{"formula": "PdNiCs4SbP3", "sg": "Imm2", "xc": "DD-RSH-CAM with spin-orbit coupling", "theoretical DD-RSH-CAM minimum direct gap minus fundamental gap [eV]": 0.29}
{"formula": "(100)-oriented Sc2C3 surface", "sg": "I-43d", "xc": "r²SCAN", "remark": "perhaps lowered by a distortion", "surface energy [J m⁻²]": 1.3}
{"formula": "PdCu3Pb2O7", "sg": "P2/m", "xc": "r²SCAN", "net magnetic moment μ [Bohr magnetons per atom]": 0.0}
{"formula": "WNbCsO6", "sg": "Cc", "xc": "r²SCAN", "volume [Å³ per atom]": 16}
{"formula": "Be4Ni3Co", "sg": "Im-3m", "xc": "r²SCAN", "shear modulus [GPa]": 140, "E-modulus [GPa]": 343}
{"formula": "Sn17Ge2", "sg": "P1", "case": "no spin", "xc": "r²SCAN", "volume [Å³ per atom]": 36}
{"formula": "wurtzite-derived magnesium germanium nitride", "case": "temperature: 300", "xc": "r²SCAN", "highest principal lattice thermal conductivity (LTC) at room temperature from an r2SCAN phonon BTE calculation [W/(m K)]": 67.63, "direction-averaged phonon thermal conductivity of the isotopically pure crystal at room temperature from the Boltzmann transport equation with r2SCAN [W/(m K)]": 72.30, "r2SCAN BTE 4ph share of heat-carrying phonon scattering at room temperature [%]": 1.8, "thermal-conductivity-weighted median phonon mean free path at room temperature from r2SCAN BTE calculations [nm]": 281.9, "aa component of the lattice thermal conductivity tensor at room temperature (BTE with r2SCAN force constants) [W/(m K)]": 62.66, "b-axis lattice thermal conductivity at room temperature from the Boltzmann transport equation with r2SCAN [W/(m K)]": 66.20}
{"formula": "AlZnAsS", "sg": "R3m", "xc": "Boltzmann equation in r2SCAN", "relative coherence contribution to the lattice thermal conductivity at room temperature (BTE, r2SCAN) [%]": 0.56, "ratio of maximum to minimum directional lattice thermal conductivity at room temperature from the Boltzmann transport equation with the r2SCAN functional": 1.00, "r2SCAN phonon thermal conductivity κ_ph in the direction of poorest heat conduction at room temperature [W/(m K)]": 17.5, "mean fractional phonon linewidth at room temperature from r²SCAN Boltzmann transport calculations [%]": 0.99, "average lattice thermal conductivity at room temperature from the Boltzmann transport equation with r2SCAN [W/(m K)]": 17.55}
{"formula": "Dy2MgPd2", "sg": "P4/mbm", "xc": "phonons alone in r2SCAN, at 300 K", "electron MFP at room temperature from r²SCAN [nm]": 4.8}
{"formula": "Ti3HfN", "sg": "Pmn2_1", "xc": "r²SCAN", "shear modulus [GPa]": 62, "E-modulus [GPa]": 163}
{"formula": "CdCu2GeTe2S2", "sg": "C2", "xc": "r²SCAN", "r2SCAN electron-phonon coupling constant λ at a doping of 0.05 holes per atom": 0.22, "ω_log (r2SCAN, 0.05 holes/atom) [meV]": 11.4, "superconducting T_c from an anisotropic r2SCAN calculation at a hole concentration of 0.05 per atom [K]": 0.0, "r2SCAN superconducting transition temperature at a doping of 0.05 holes per atom [K]": 0.0}
{"formula": "WMoO4", "sg": "Cmmm", "case": "temperature: 300", "xc": "Boltzmann equation in r2SCAN+U", "remark": "without scattering by spins", "mean phonon thermal conductivity κ_ph at room temperature calculated using r2SCAN with a Hubbard U correction [W/(m K)]": 40.5, "lattice thermal conductivity along the least conductive direction at room temperature (BTE, r2SCAN+U) [W/(m K)]": 25.39, "ratio of κ_ph along the most conductive direction to that along the least conductive (300 K, Boltzmann equation, r²SCAN+U)": 2.68}
{"formula": "Al8C5S2", "sg": "P-3m1", "xc": "HSE06", "theoretical smallest valence-to-conduction band separation at the same k-point [eV]": 2.85, "density ρ [g/cm3]": 2.66, "energy relative to competing phases [meV atom⁻¹]": 16}
{"formula": "Hf2Ta2O9", "sg": "P2/m", "xc": "r²SCAN", "incompressibility [GPa]": 200}
{"formula": "pyrochlore lanthanum stannate", "xc": "HSE06", "theoretical smallest valence-to-conduction band separation at the same k-point [eV]": 4.48, "density ρ [g/cm3]": 6.80, "energy relative to competing phases [meV atom⁻¹]": -112, "experiment": "optical gap = 3.93 eV (cubic, hydrothermal powder, 13 nm crystallites, from absorption edge, UV-vis diffuse reflectance)"}
{"formula": "Na2Ca2N", "sg": "R-3m", "xc": "r2SCAN+rVV10", "density ρ [g/cm3]": 1.63, "energy relative to competing phases [meV atom⁻¹]": 14, "E_coh [eV atom⁻¹]": 2.84, "density of states at the Fermi level [per eV per atom]": 0.34}
{"formula": "wurtzite beryllium selenide", "case": "temperature: 300", "xc": "r²SCAN", "highest principal lattice thermal conductivity (LTC) at room temperature from an r2SCAN phonon BTE calculation [W/(m K)]": 81.60, "direction-averaged phonon thermal conductivity of the isotopically pure crystal at room temperature from the Boltzmann transport equation with r2SCAN [W/(m K)]": 188.76, "r2SCAN BTE 4ph share of heat-carrying phonon scattering at room temperature [%]": 7.3, "thermal-conductivity-weighted median phonon mean free path at room temperature from r2SCAN BTE calculations [nm]": 115.8, "aa component of the lattice thermal conductivity tensor at room temperature (BTE with r2SCAN force constants) [W/(m K)]": 81.60, "b-axis lattice thermal conductivity at room temperature from the Boltzmann transport equation with r2SCAN [W/(m K)]": 81.60}
{"formula": "(01-2)-oriented Ti3Al2MgO10 surface", "sg": "P-1", "xc": "r²SCAN", "surface energy [J m⁻²]": 1.1}
{"formula": "Au3Cs2", "sg": "Immm", "xc": "r2SCAN, for the best-conducting or the mean polarisation", "lowest plasmon resonance energy (max-conductivity or avg. polarization) [eV]": 1.59}
{"formula": "(001)-oriented HgAg2SiSe3S surface", "sg": "Cm", "xc": "r2SCAN+rVV10", "remark": "may be polar", "surface energy [J m⁻²]": 0.8}
{"formula": "(01-13)-oriented 1T-lithium titanium disulfide surface", "sg": "P-3m1", "xc": "r²SCAN", "WF [eV]": 3.6}
{"formula": "BeGa4S7", "sg": "C2", "xc": "r²SCAN", "net magnetic moment μ [Bohr magnetons per atom]": 0.0}
{"formula": "Ag2Li4Te3", "sg": "P-3m1", "xc": "r2SCAN+D4", "incompressibility [GPa]": 36}
{"formula": "Al3YO6", "sg": "C2/c", "xc": "r²SCAN", "net magnetic moment μ [Bohr magnetons per atom]": 0.0}
{"formula": "NbTaHg2H2S4", "sg": "P-6m2", "xc": "r2SCAN+rVV10", "ΔE_f [eV atom⁻¹]": -0.8}
{"formula": "orthorhombic germanium monoselenide", "xc": "HSE06", "theoretical band gap [eV]": 1.4, "experiment": "band gap = 1.0 eV (single crystal, optical absorption)"}
{"formula": "KCsAs", "sg": "R-3m", "xc": "r²SCAN", "ΔE_f [eV atom⁻¹]": -0.5}
{"formula": "GaRb2CsOS2", "sg": "P2_1/c", "case": "temperature: 300", "xc": "HSE06", "component of the lattice thermal conductivity tensor along c at room temperature (DFT-HSE06, BTE) [W/(m K)]": 0.38}
{"formula": "Ag2S3", "sg": "Fdd2", "xc": "r2SCAN+rVV10", "net magnetic moment μ [Bohr magnetons per atom]": 0.0}
{"formula": "(041)-oriented CrNdB4 surface", "sg": "Pbam", "xc": "r²SCAN", "surface energy [J m⁻²]": 2.3}
{"formula": "V2Hf4O13", "sg": "Ima2", "xc": "r2SCAN+U", "volume [Å³ per atom]": 12}
{"formula": "InCsAs4", "sg": "C2", "xc": "r2SCAN+rVV10", "volume [Å³ per atom]": 32}